Simulation summary

## Mn3Ni9Ga4 (P4/mmm, No. 123), -0.8% biaxial strain in the (001) plane
PBE results
electronic density of states near the Fermi level (within about 0.4 eV): 0.598 states/eV per atom
spin polarization near the Fermi level: -17.71 %
max. atomic spin moment m_s: 3.364 Bohr magnetons
E_strained − E_unstrained: 0.608 meV per atom
mean in-plane normal stress in the tension-positive convention: -1.033 GPa

## ordered Sn0.25Si0.75O2 (C2, No. 5), -3.6% biaxial strain in the (001) plane, other dimensions held
revPBE+D3(BJ) results
electron effective mass: 0.77 m₀

## spinel CuRh2Se4, -0.5% biaxial strain in the (110) plane
CHGNet 0.3.0 (machine-learned potential) results
volume per atom: 20.0 Å3/atom

## CrP (P63/mmc)
PBE results
remark: doubtful
ΔE (vs. Pnma phase): 464.6 meV per atom

## InP, +0.75% uniaxial strain along [110]
LDA results
electron effective mass: 0.05 m₀
experiment: unstrained InP (F-43m): electron mass = 0.079 m_e (interband magnetooptic transitions)

## TiSn3S4Se4 (C2/m, No. 12)
r2SCAN results
lattice parameter along the a axis: 12.61 angstrom
cell parameter along the b axis: 7.694 angstrom
c-axis lattice parameter: 7.323 angstrom
volumetric mass density: 4.760 g/cm³
average nearest-neighbor distance: 2.561 angstrom
β (conventional cell): 123.6 degrees

## La2Co3Cu3 (Pmmm, No. 47), +2.4% biaxial strain in the (001) plane
LDA results
remark: doubtful
ε_⊥ (normal to the (001) plane): -2.725 %

## 3R-MoSe2 (R3m, No. 160), -3% biaxial strain in the (0001) plane
PET-MAD-S 1.6+D3(BJ) (machine-learned potential) results
E_strained − E_unstrained: 23.48 meV per atom
mean in-plane normal stress in the tension-positive convention: -6.379 GPa

## ordered Sn0.25Ge0.375Si0.375 (P3m1, No. 156)
PBE results
bulk modulus K: 59 GPa

## LuScO2Br2 (P4mm), -2.4% biaxial strain in the (001) plane
PBE+D3(BJ) results
static k value: 17.2

## Ce2RuFeSi2 (P-4m2, No. 115)
PET-OMat-S (machine-learned potential) results
bulk modulus K: 77 GPa

## TaCrN2 (P-3m1)
r2SCAN results
magnetic moment: 0.74 Bohr magnetons per atom

## MnCo3 (Pm-3m, No. 221)
PBE results
remark: doubtful
volume per atom: 10.4 Å3/atom

## ordered In0.6Ga0.4P0.6As0.4 (Imm2, No. 44), +1% biaxial strain in the (001) plane
PBEsol results
volume per atom: 24.5 Å3/atom

## ZnSn2O3 (P4/nmm)
rev-vdW-DF2 results
E_f: -1.35 eV per atom

## ordered Cd0.2Hg0.2Zn0.6Se (Imm2, No. 44)
PET-MAD-S 1.6 (machine-learned potential) results
bulk modulus K: 55 GPa

## GdTaO4 (P2/c, No. 13), +3% biaxial strain in the (100) plane
PBEsol results
lattice parameter along the a axis: 5.043 angstrom
cell parameter along the b axis: 5.640 angstrom
c-axis lattice parameter: 5.496 angstrom
volumetric mass density: 8.611 g/cm³
average nearest-neighbor distance: 1.994 angstrom
shortest bond length from O to its first coordination sphere: 1.880 angstrom
experiment: GdTaO4 (P2/c): a = 5.17 Å (on the paper's own axes)

## B8N7P (Cm), -1.6% uniaxial strain along [100]
PBE results
lattice parameter along the a axis: 8.668 angstrom
cell parameter along the b axis: 2.648 angstrom
c-axis lattice parameter: 9.248 angstrom
volumetric mass density: 3.422 g/cm³
average nearest-neighbor distance: 1.582 angstrom
shortest bond length from B to its first coordination sphere: 1.538 angstrom

## BaCuTeF (P4/nmm)
PW91 results
computed direct band gap: 0.850 eV
experiment: band gap = 2.3 eV

## TiNb2N3 (C2/m, No. 12)
PBEsol results
remark: without LO-TO splitting
highest phonon wavenumber at q = 0 (without LO–TO splitting): 617 cm⁻¹

## SnCl5, ultrathin sheet
PET-OMAD-S (machine-learned potential) results
E_f: -0.39 eV per atom

## KAgBr2 (P-3m1, No. 164), +1.5% biaxial strain in the (0001) plane
PBE+D3(BJ) results
remark: without LO-TO splitting
highest phonon wavenumber at q = 0 (without LO–TO splitting): 151 cm⁻¹

## Ga3PNSb (Imm2)
MACE-MPA-0 (machine-learned potential) results
remark: doubtful: it relaxed to a cell whose proportions differ from the given one's by over 8%
volume per atom: 19.7 Å3/atom

## alpha-CoSO4, at 1.5 GPa
PET-OMat-S (machine-learned potential) results
minimum optical phonon frequency ω_min at the Γ point (imaginary modes negative): 130.8 cm⁻¹

## K2PtC2 (P-3m1, No. 164)
r2SCAN results
minimum optical phonon frequency ω_min at the Γ point (imaginary modes negative): 56.38 cm⁻¹

## anatase TiO2 (I4_1/amd, No. 141), at 12 GPa
GW (G0W0 from PBE) results
computed direct band gap: 4.027 eV
experiment: TiO2 (anatase, I41/amd) at ambient pressure: smallest direct gap = 3.5 eV

## cubic antiperovskite MgCNi3, at 6 GPa
PBEsol results
volume per atom: 10.4 Å3/atom

## Hf4O7Te (Pmm2, No. 25)
MACE-MPA-0 (machine-learned potential) results
volume per atom: 14.8 Å3/atom

## Mn3CoAg3O8 (P-1, No. 2)
PBE+U results
volume per atom: 13.2 Å3/atom

## MgCdZn2S4 (P3m1)
MACE-MPA-0 (machine-learned potential) results
minimum optical phonon frequency ω_min at the Γ point (imaginary modes negative): 23.80 cm⁻¹

## MgLa6Al (P4/mmm, No. 123)
PBEsol results
lattice parameter along the a axis: 4.951 angstrom
c-axis lattice parameter: 9.898 angstrom
volumetric mass density: 6.054 g/cm³
average nearest-neighbor distance: 3.455 angstrom
shortest bond length from Mg to its first coordination sphere: 3.501 angstrom
distance from Mg to its farthest first-shell neighbor: 3.562 angstrom

## ordered Ga0.5Al0.5P (P-4m2, No. 115)
PBE results
Debye temperature Θ_D from the average sound velocity: 473.3 K